Simulation summary

Crystal, Symmetry, Functional, Shear modulus μ [GPa], E-modulus [GPa], observed
Ti5Si4, Pnma, r2SCAN, 102, 249, "Ti5Si4 (P41212): Young's modulus 241 GPa (polycrystal, nanoindentation at 50 mN)"
PrIr3Ga2, P6/mmm, r2SCAN, 93, 240, -